Calculations on LiBeAl₃Si₃₃C₃₆ [Cm] with DFT (r2SCAN) yield a magnetic moment per atom of 0.00 Bohr magnetons per atom. With HSE06, as a correction to r2SCAN+rVV10, we obtain for the Cd₄(SH)S₃Cl(001) surface [P2₁/m] a HSE06 E_vac − E_VBM at the most stable surface of 6.59 eV and an E_vac − E_C (HSE06) of 3.95 eV. With r2SCAN+rVV10, we obtain for the CdZn₂BeTe₄(201) surface [P-42m] a specific surface energy of 0.52 J/m2. Calculations on YHfTe₄ [P2/m] with r2SCAN+rVV10 yield a theoretical density of 6.61 g/cm^3, a cohesive energy of the solid of 4.61 eV atom⁻¹ and an electronic DOS g(E_F) of 0.398 per eV per atom. With r2SCAN+rVV10, we obtain for AgCuZnSiS₄ [I-4] a theoretical density of 4.28 g/cm^3, a decomposition energy (negative if stable) of 32 meV per atom and a cohesive energy of the solid of 3.87 eV atom⁻¹. Calculations on GaTiV2N2 [P63/mmc] with DFT (r2SCAN) yield a magnetic moment per atom of 0.00 Bohr magnetons per atom. Calculations on ordered Hf₀.₅Ti₀.₅O₂ [P2₁2₁2] with hybrid DFT (HSE06) yield a magnetic moment per atom of 0.00 Bohr magnetons per atom. Calculations on the dilute limit of Cu doping in HfTiNbC₃ [Imm2] with DFT-PBEsol yield a solution energy of Cu relative to its pure element of 2.28 eV, a solution energy of Cu referenced to its chemical potential at saturation of 2.28 eV, a relaxation volume of the Cu solute of 8.6 Å^3 and a heat of solution at saturation minus that from the element of 0.00 eV. With DFT (r2SCAN), we obtain for KSc2Hf3B8O2 [P-6m2] a magnetic moment per atom of 0.00 Bohr magnetons per atom. Calculations on zirconium tungstate (ZrW₂O₈) [P-1] with hybrid DFT (HSE06) yield a computed lowest direct bandgap of 3.95 eV. When ZrW2O8 (P213) is measured, the band gap is 4.0 eV (powder). With r2SCAN+rVV10, we obtain for the (331) surface of Mg3ZnTe4 [P-43m] a specific surface energy of 0.55 J/m2. Calculations on ordered In₀.₃Al₀.₇Sb [Cm] with r2SCAN+rVV10 yield a bulk elastic modulus of 54 GPa. Calculations on InGa₂AsTe₂Se [Pmm2] with r2SCAN+rVV10 yield a formation enthalpy of -0.43 eV atom⁻¹. With r2SCAN0, we obtain for strontium peroxide (SrO₂) [C2/c] a computed lowest direct bandgap of 6.67 eV and a theoretical density of 4.60 g/cm^3. When SrO2 (tetragonal, I4/mmm) is measured, the density is 4.78 g/cm³ (298 K). Calculations on digallium tritelluride (Ga₂Te₃) [P4₂/mnm] with r2SCAN+rVV10 yield a Wulff-shape surface energy Σγ_hkl A_hkl/ΣA_hkl of 0.38 J/m2, a largest {hkl} Wulff area fraction of 59 %, a flatness of the crystal's equilibrium form of 1.04, an elongation of the Wulff shape of 1, a particle sphericity from the Wulff construction of 0.94 and a nanoparticle formation energy (size 5 nm) of -0.252 eV atom⁻¹. Calculations on tantalum oxyphosphate (TaO(PO₄)) [Pnma] with DFT (r2SCAN) yield a shear modulus of 52 GPa and a Young's modulus of 127 GPa. With DFT (r2SCAN), we obtain for Mg₃Pt₅Ge [P4/nmm] a mean atomic volume of 15.8 Å³/atom. With hybrid DFT (HSE06), we obtain for Al3AsS3 [C2221] a computed bandgap of 2.95 eV. With DFT (r2SCAN), we obtain for Mn₂In₂Ti₄N₅ [P-3m1] a theoretical density of 6.37 g/cm^3, a decomposition energy (negative if stable) of 41 meV per atom, a cohesive energy of the solid of 5.42 eV atom⁻¹ and an electronic DOS g(E_F) of 0.36 per eV per atom. Calculations on NbSbO₄ [Pnna] with the study of doping limits (r2SCAN, against HSE06's band edges) yield a depth of the n-type pinning level below the bottom of the conduction band of 0.96 eV. With r2SCAN+rVV10, we obtain for Mg₂HfSe₄ [P4₁22] a magnetic moment per atom of 0.00 Bohr magnetons per atom. Calculations on samaria (Sm₂O₃) [C2/m] with DFT (r2SCAN) yield a bulk elastic modulus of 143 GPa. In the lab, it shows a bulk modulus of 153 GPa (powder, pressure-volume equation of state). Calculations on Os₂TaAl [Fm-3m] with DFT (r2SCAN) yield a magnetic moment per atom of 0.00 Bohr magnetons per atom. With G0W0@r2SCAN (with r2SCAN's spin-orbit coupling added), we obtain for CsAlTe₂ [I-42d] a minimum vertical band gap from one-shot GW with spin-orbit coupling of 3.44 eV and a computed difference between the direct and fundamental band gaps (G0W0+SOC) of 0.00 eV.